| Compound | Symmetry | Case | Theory | Remark | Result | measured |
|---|---|---|---|---|---|---|
| La1 O3 Sc1 | No. 11 | - | r²SCAN+rVV10 | - | volume 15.7 Å³/atom | La1 O3 Sc1 (Pnma): volume = 13.31 Å³/atom (diffraction) |
| Mn1 Ni3 (100) surface | No. 139 | 8.8 Å thick | HSE06 hybrid DFT | - | calculated band gap 0.00 eV | bulk Mn1 Ni3 (ordered fcc, Pm-3m): band gap = 0 eV (metallic, no gap) |
| Nb1 Ni8 (100) surface | No. 139 | 7.5 Å thick | r2SCAN meta-GGA | - | density of states within about 0.2 eV of the Fermi level 0.891 states/eV per atom; spin polarisation near the Fermi level -66.34 %; largest spin moment on one atom 0.937 μB | - |
| Au4 Bi4 O4 S3 Se1 | No. 44 | - | BLYP | - | calculated band gap 0.00 eV | - |
| As3 Cs2 Mo3 | No. 187 | Pb-for-As substitution (site 2 of 2), 1/12 substitution | AM05 | - | density of states within about 0.4 eV of the Fermi level 0.554 states/eV per atom | - |
| Sn5 Te6 | No. 12 | P-for-Te substitution (site 1 of 3), 1/18 substitution | rVV10 | - | density of states within about 0.4 eV of the Fermi level 0.536 states/eV per atom | - |
| Cs4 Ir1 O1 S3 | No. 1 | - | r2SCAN meta-GGA | not the ground state | magnetic moment 0.33 μB/atom | - |
| Ir2 La3 Pt1 Sn3 (10-10) surface | No. 189 | 13.0 Å thick | HSE12s | - | calculated band gap 0.00 eV | - |
| Ge5 Se6 | No. 12 | - | rVV10 | - | density of states within about 0.4 eV of the Fermi level 0.422 states/eV per atom | - |
| Sr2NiGe | R3m | (11-20) surface, 10.5 Å film | r2SCAN meta-GGA | - | mean distance to the nearest neighbour 2.704 Å; distance between the film's outermost nuclei 8.530 Å; shortest distance between two atoms 2.305 Å | - |
| Pt2 S1 Se7 V2 | No. 6 | - | r2SCAN meta-GGA | - | spin polarisation near the Fermi level 53.98 %; largest spin moment on one atom 1.288 μB | - |
| Ba1 Ge2 Sn2 | No. 139 | - | r2SCAN meta-GGA | - | volume 28.6 Å³/atom | - |